First-principles data

- chalcopyrite InAgTe$_{2}$: HSE atomic volume 34.2 Å^3/atom [expt.: volume 33.02 Å³/atom (diffraction)]
- tetragonal AlAgMg$_{2}$Te$_{4}$ [I-42m]: r²SCAN atomic volume 32.3 Å^3/atom